Calculated properties

DSH gives Cu2Bi2O2SSe in P4mm (-2.4% uniaxial strain along [001]) a calculated VBM–CBM gap of 1.34 eV. Measurements on unstrained BiCuOS0.5Se0.5 (alloy, P4/nmm) find a band gap of 0.89 eV (infrared diffuse reflectance).

DFT-PBEsol predicts that trigonal SrMoF6 in P312 (-0.8% equibiaxial strain in (11-20)) has a calculated VBM–CBM gap of 0.00 eV.

WC predicts that hexagonal YSH in P-6m2 has a calculated VBM–CBM gap of 1.61 eV.

non-SCC DFTB+LJ (tight binding) predicts that orthorhombic BN in Fmm2 has a calculated VBM–CBM gap of 3.72 eV. Experimentally, BN (hexagonal, P63/mmc) has a band gap of 5.9 eV (direct).